Calculated properties

At the HSE06 level, RuIn3 (#136) (+1% biaxial strain in the (110) plane) shows a computed band gap of 0.56 eV.

According to PET-OMat-S (machine-learned potential), CoAuInSb (P-1) has a mean atomic volume of 20.3 Å³/atom.

According to mBEEF, FeAsO4 (#5) (on the lattice of FePO4) has a largest atomic spin magnetic moment of 4.071 μ_B. In experiments on unstrained FeAsO4 (P21/c), the ordered moment is 4.01 μB (for Fe, 4.2 K, time-of-flight neutron powder diffraction).

At the PBEsol level, ScInS2 (#160) shows a mean atomic volume of 21.6 Å³/atom.

At the LDA level, NbIr2Co (#123) (remark: doubtful: it includes the strain energy of another functional's geometry) shows a formation enthalpy of -0.50 eV atom⁻¹.

At the PET-MAD-S 1.6+D3(BJ) (machine-learned potential) level, YAuSnS3 (#63) shows a polycrystalline shear modulus in the Voigt-Reuss-Hill approximation of 20.75 GPa, a Young's modulus (Voigt–Reuss–Hill average) of 54.89 GPa, a Hill-averaged Poisson ratio of 0.323, a longitudinal acoustic velocity (polycrystalline average) of 3.689 km/s, a vt (polycrystal) of 1.887 km/s and an elastic Debye temperature θD of 218.8 K.

At the PET-OMat-S (machine-learned potential) level, Mn3Pt5 (#123) (remark: not the ground state) shows a C44 of 78.50 GPa, a Hill-averaged Poisson ratio of 0.321, a longitudinal acoustic velocity (polycrystalline average) of 3.949 km/s, a vt (polycrystal) of 2.027 km/s and an elastic Debye temperature θD of 273.8 K.

At the GFN1-xTB (tight binding) level, CoNiSi2 (#26) (+1% biaxial strain in the (001) plane) shows a mean atomic volume of 13.1 Å³/atom.

At the r2SCAN level, Y2Pt3PdCd2 (#156) shows a B0 of 123 GPa.

According to HSE06, BiAs3Se6 (P21/m) (-1.5% biaxial strain in the (001) plane) has a computed band gap of 0.98 eV.

According to SevenNet-l3i5 (machine-learned potential), Cd4HgTe2Se3 (Cm) (remark: without LO-TO splitting) has a highest Γ-point phonon frequency of 177 cm^-1.

According to r2SCAN, D023 MnPd3 (#139) (-3% biaxial strain in the (001) plane) has a mean atomic volume of 14.7 Å³/atom. In experiments on unstrained MnPd3 (I4/mmm), the volume is 14.83 Å³/atom (diffraction).

According to rev-vdW-DF2, Bi4S3 (#166) has a density of states within about 0.4 eV of the Fermi energy of 0.175 states/eV per atom.

At the r2SCAN level, RbCoO6Br (#149) (remark: doubtful: the run may have ended in a false, metastable or unconverged electronic or spin state) shows a computed band gap of 0.00 eV.

At the LAK level, Mg2Al3GaTe8 (#5) shows a computed direct band gap of 2.349 eV.

At the HSE06 level, FeCo6Ga3 (P21/m) (-3% uniaxial strain along [100]) shows a computed band gap of 0.00 eV.